Q: What does PBEsol give for IrPt4 (space group I4/m) (+2% uniaxial strain along [110])?
A: The cell volume per atom is 14.9 A^3/atom.

Task: estimate the rev-vdW-DF2 result for GeS (space group Cmc21).
Answer: cell volume per atom 21.0 A^3/atom
Experiment gives GeS (Pnma) a volume of 20.48 Å³/atom (diffraction).

Task: estimate the Stillinger-Weber (force field) result for ZnHg₃Se₄ (space group Amm2, #38).
Answer: cell volume per atom 28.9 A^3/atom

Task: estimate the PET-OMat-S (machine-learned potential) result for In₃Ga₅Sb₈ (space group P3m1, #156).
Answer: cell volume per atom 32.5 A^3/atom

Q: What does PBEsol give for MnNi2Pt9 (space group P-3m1)?
A: The cell volume per atom is 14.2 A^3/atom.

Task: estimate the MACE-MPA-0 (machine-learned potential) result for BeCdZn2Te4 (space group R3m).
Answer: cell volume per atom 29.6 A^3/atom

Task: estimate the optB88-vdW result for YGaTe₃ (space group Cmc2₁, #36).
Answer: cell volume per atom 35.0 A^3/atom

Task: estimate the BLYP result for Nb2PtPd3 (space group Pmm2).
Answer: cell volume per atom 16.7 A^3/atom

Q: What does r2SCAN+D3(BJ) give for Bi₂Te₂S (space group C2/m, #12)?
A: The cell volume per atom is 31.8 A^3/atom.
Measurements on Bi2Te2S (R-3m) find a volume of 32.29 Å³/atom (diffraction).

Task: estimate the HSE06 result for CsKIn2O2 (space group Cm).
Answer: cell volume per atom 26.2 A^3/atom

Q: What does SevenNet-l3i5 (machine-learned potential) give for CrW₃Si₈ (space group C222, #21)?
A: The cell volume per atom is 13.5 A^3/atom.

Q: What does rMS-RPBEl give for VWPt₂ (space group Cmmm, #65)?
A: The cell volume per atom is 14.5 A^3/atom.